- monoclinic ordered Sc₀.₆Al₀.₄N in C2/m: PET-OMAD-S (machine-learned potential) ΔHf -1.70 eV per atom
- CoFePt2Ni4 in Pmmm: LDA ΔHf -0.07 eV per atom
- tetragonal Sc₂Ru₃Cu₃C₂ in P4mm: PBE ΔHf -0.10 eV per atom
- orthorhombic ZrNbMn in Imma: PBE ΔHf -0.10 eV per atom
- orthorhombic IrRuGe₂ in Pmc2₁: PET-OMAD-S (machine-learned potential) ΔHf -0.31 eV per atom
- rhombohedral ScAlO₃ in R3c: LDA ΔHf -3.63 eV per atom
- GeSb2Se2Te2 in I-4m2: PBEsol ΔHf -0.07 eV per atom
- trigonal LiNbS₂ in P3m1: PBE (remark: doubtful: it includes the strain energy of another functional's geometry) ΔHf -1.19 eV per atom
- TaPt2Si3 in Pmc21: LAK (remark: doubtful: it includes the strain energy of another functional's geometry) ΔHf -0.54 eV per atom
- tetragonal Ru₂Ge₃ in I4/mmm: r²SCAN (remark: doubtful: it includes the strain energy of another functional's geometry) ΔHf 0.00 eV per atom
- rhombohedral NaYF₄ in R3̄m: PET-MAD-S 1.6 (machine-learned potential) ΔHf -3.97 eV per atom; vs experiment: NaYF4 (alloy, P-6): formation enthalpy -2311 kJ/mol (298 K, oxide melt solution calorimetry)
- orthorhombic Mn₅FeSn₂ in Amm2: r2SCAN+rVV10 (remark: doubtful: it includes the strain energy of another functional's geometry) ΔHf -0.05 eV per atom
- trigonal AgMnFeF₆ in P321: PBE+U ΔHf -2.46 eV per atom
- trigonal GeGa₂Sb₂Te₇ in P3̄m1: MS2 (remark: doubtful: it includes the strain energy of another functional's geometry) ΔHf -0.13 eV per atom
- orthorhombic TiTa₃Ru₄ in Cmmm: r2SCAN+rVV10 (remark: doubtful: it includes the strain energy of another functional's geometry) ΔHf -0.47 eV per atom
- rhombohedral ScIn₂AlO₆ in R3: MACE-MPA-0+D3(BJ) (machine-learned potential) ΔHf -2.61 eV per atom